Simulation summary

[ωB97X-D3(BJ)] gaseous CFClBr⁺, singlet, cation of: bromochlorofluoromethyl radical: C Hirshfeld charge = 0.23 e, F Hirshfeld charge = 0.08 e, Cl Hirshfeld charge = 0.31 e, Br Hirshfeld charge = 0.37 e
[HSE06-D3//r2SCAN+rVV10] AlMe3 adsorbed on hydroxylated monoclinic HfO2(-111), with 2.3 terminal OH, 2.3 bridging OH and 2.3 H2O per nm², coverage 0.76 per nm², intact (remark: not checked against measurements; a bond of the surface opens): adsorption energy referenced to ½ (AlMe3)2 = -1.16 eV
[LAK on r2SCAN geometries] indium gallium oxide (amorphous, 3 In per 1 Ga), O atom (bonded to 4 In; to 3 In without the defect; 2.69 Å from the defect) at interstitial H (charge -1; as H on metal; nearest metals In at 1.8 Å, In at 2.1 Å, In at 3.1 Å, In at 3.5 Å and In at 3.7 Å) (remark: such values missed their lab check; a learned potential made the glass; usually not the lowest form at this charge): ¹⁷O C_Q = 2.35 MHz
[HSE] wurtzite GaN with 4.17% Zn and 4.17% Ti on the cation sublattice, fully relaxed, single Ga44Zn2Ti2N48 SQS, single domain (remark: the same calculation in r2SCAN+rVV10 missed its lab check): piezoelectric modulus d33 = 2.8 pm/V, piezoelectric modulus d31 = -1.4 pm/V, piezoelectric modulus d15 = -2.8 pm/V, d33,f (clamped film, along c) = 2.06 pm/V
[rev-vdW-DF2] gaseous Co(C10H20N3S2)3 (C10H20N3S2 has SMILES CCN(CC)C(=S)N=C([S-])N(CC)CC), from the crystal with space group P21/c, 4 formula units per primitive cell: total dipole moment μ_tot = 3.55 D, mean Co–S bond distance = 2.240 Å
[r²SCAN] amorphous InGaZnO4 (cooled at 270 K/ps), O atom (bonded to 2 Ga at 1.82 to 1.85 Å), defect-free, quenched sample 6 (remark: such values missed their lab check; a learned potential made the glass; the sign means little, as η is near 1): ¹⁷O C_Q = 4.62 MHz, η_Q = 1
[r2SCAN+rVV10] wurtzite AlN(0001) film sandwiched between two Ir(110) electrodes under short-circuit boundary conditions, 8 cation layers, fcc iridium pseudomorphic to the film, single ferroelectric domain, abrupt junctions (remark: this method missed its lab check; includes any change in the interface's bonding): n-type Schottky barrier for P away from the electrode relative to P toward it = 0.54 eV, change in electron Schottky barrier height on polarization reversal, scaled to a thick film (P away from minus toward the electrode) = 0.55 eV, effective screening length of the electrodes = 0.018 Å
[r²SCAN] polar Pca2₁ phase of HfO2 with 6.25 cat.% La and compensating vacancies on 1.56% of O sites, (001)-oriented film, ε = -1% (biaxial), one Hf30La2O63 special quasirandom structure, monodomain, x1 along the long cell axis, x3 along P referenced to fluorite (remark: not checked against measurements): piezoelectric constant e33 = -1.04 C/m², piezoelectric constant e31 = -1.42 C/m², piezoelectric constant e32 = -1.47 C/m², piezoelectric constant e15 = -0.23 C/m², piezoelectric constant e24 = 0.64 C/m²
[RPBE] Heusler LiAg2In (space group Fm-3m, No. 225): unit-cell edge length a = 6.744 Å; vs experiment: a = 6.57 Å (290 K, X-ray powder diffraction)
[ωB97M-V/SMD//B3LYP-D4 with no outer waters] [WF6]− in water, octahedral, S = 1/2: lowest W–F bond order (Wiberg) = 0.66, largest WBI among the W–F bonds = 0.70
[r2SCAN-D4//ωB97X-D3(BJ)] the gas-phase dissociative electron attachment e⁻ + RhCl(CO) → Rh(CO) + Cl⁻ (remark: not checked against measurements; a ground state's spin is unsure): 0 K thermochemical threshold energy = -0.04 eV
[GGA-PBEsol] fcc Ir (space group Fm-3m), Co on Ir's site (remark: this method missed its lab check): defect relaxation volume = -3.2 Å³, rate of change of formation energy with (111) in-plane biaxial tensile strain = 114 meV/%, dE_f/dε (uniaxial stress ∥ [100], tensile ε > 0) = 33 meV/%
[r²SCAN] β-Si3N4 (space group P6_3/m, No. 176), zinc on the silicon site (Zn_Si), most stable configuration of each charge state (remark: not checked against measurements): relaxation volume in charge state -1 with the Fermi level at the valence band maximum = 8.7 Å³, V_rel (q = -1, E_F = CBM) = 6.4 Å³
[PBEsol + Landauer transport] Mg substituting for Al at the (101)[010] symmetric tilt grain boundary in θ-CuAl2, 1.08 solute atoms per nm² (remark: the same calculation in r2SCAN missed its lab check on pure metals' clean boundaries; a lower structure of the clean boundary exists; may not be converged): solute-induced increase in specific grain boundary resistance = 0.020 fΩ m², specific resistance (resistance × area) = 0.657 fΩ m², mean probability of electron backscattering at the interface = 39.9 %, Landauer conductance per unit cross-sectional area = 0.6077 ×10¹⁵ S/m²
[B2GP-PLYP-D3(BJ)//ωB97X-D3(BJ)] dissociative electron attachment to gas-phase BBr2 yielding BBr⁻ + Br (remark: not checked against measurements): 0 K thermochemical threshold energy = 2.65 eV
[ωB97M-V//ωB97X-D3(BJ)] gas-phase dissociation (COF)2⁻ → OCFCO⁻ (as loosely held pieces) + F, parent molecule: oxalyl fluoride (remark: not checked against measurements): ΔE of dissociation at 0 K = 4.01 eV
[r²SCAN] RuAl (space group Pm-3m, No. 221), unsupported (100) film with a thickness of 1.94 nm, made, thickness 13 atomic layers, two Al-terminated surfaces, T = 300 K, I ∥ [010], resolved by atomic-sphere weights: fraction of the ballistic conductance carried by layer 7 from the top (Al) = 0.7 %
[GGA-PBEsol] Al in place of Hf in a stack of (001) monoclinic HfO2 between (111) TiN electrodes, in m-HfO2, 3.1 Å from the outermost atomic plane of the electrode at interface 1, coordinated by 6 O, 6.3×10¹³ cm⁻² (remark: one site in one model; the oxide holds a little charge at the Fermi level; only its sign was checked against measurements): change in n-type Schottky barrier height, ΔSBH_n (positive with rising EWF) = 0.01 eV
[r2SCAN+rVV10] perovskite-phase SrTiO3 with Zr occupying 1 of the Ti sites in 4 formula units, (110) layer biaxially strained by 0%, P1 space group (remark: not checked against measurements; for one orientation of the dopants): O contribution to the valence band maximum = 0.97, titanium character of the conduction-band-edge states = 0.91, oxygen character of the conduction-band-edge states = 0.07
[HSE06 ΔSCF on r2SCAN+rVV10 geometries] Si(100)-(2×1), with one H on each dimer atom, Mo atom (in ClMoO2; bonded to 2 O and Cl, and to Si of the surface) of the adsorbed product of the step Si-H* + MoO2Cl2 → Si-MoO2Cl* + HCl, coverage 0.85 per nm² (remark: its lab check passed, but had no case like this; its calibration, in a metal, may not carry over; the product may have lower forms; less sure, as electrons probably drifted into a level that the hole pulls down; functionals disagree widely; less sure for a transition metal in a compound): binding energy E_b of the molybdenum 3d5/2 level with respect to the vacuum level of the surface without adsorbates (calibrated to one measured line) = 236.01 eV
[RPBE//r2SCAN+rVV10] (101) face of α-cristobalite (SiO2) bearing 4.9 single silanols (≡Si–OH) per square nanometre, reaction O-H* + NbCl5 → O-NbCl4* + HCl (first ligand exchange), in-plane supercell area of 1.63 nm² (remark: r2SCAN+rVV10 missed its lab check on barriers): ΔE‡ relative to the adsorbed reactants = 0.68 eV, energy of the activated complex with the isolated reactants taken as zero = 0.92 eV, reverse barrier (from an intermediate) = 0.59 eV, effective barrier with desorption included (largest climb from any state to a later one along the reaction path) = 0.92 eV
[GGA-PBEsol] tetragonal P42/nmc ZrO2 with Al substituting 6.25% of the cation sites and F substituting 3.12% of the anion sites, zero stress, one Zr30Al2O62F2 special quasirandom structure (SQS) (remark: not checked against measurements): smallest of the three pseudocubic lattice parameters = 5.056 Å, pseudocubic lattice parameter b_pc, with a_pc ≤ b_pc ≤ c_pc = 5.060 Å, largest pseudocubic lattice parameter = 5.189 Å
[r²SCAN] polar orthorhombic (Pca21) ZrO2 with Ti on 6.25% of the cation sites, (111) film at -2% biaxial strain, one quasi-random Zr30Ti2O64 cell, uniform polarization reversal through the tetragonal structure (remark: not checked against measurements): ferroelectric switching energy barrier = 24.9 meV per formula unit, reaction energy of polarization switching, E_final − E_initial, without dopant rearrangement = -2.6 meV per formula unit, switched charge density along c divided by two (P_s) = 55.0 μC/cm²
[GGA-PBEsol] wurtzite AlN with Zn on 16.7% of the cation sites and Hf on 16.7% of the cation sites, (0001) film at +2% biaxial strain, one quasi-random Al32Zn8Hf8N48 cell (remark: not checked against measurements): cell parameter a = 3.283 Å, lattice parameter c = 4.946 Å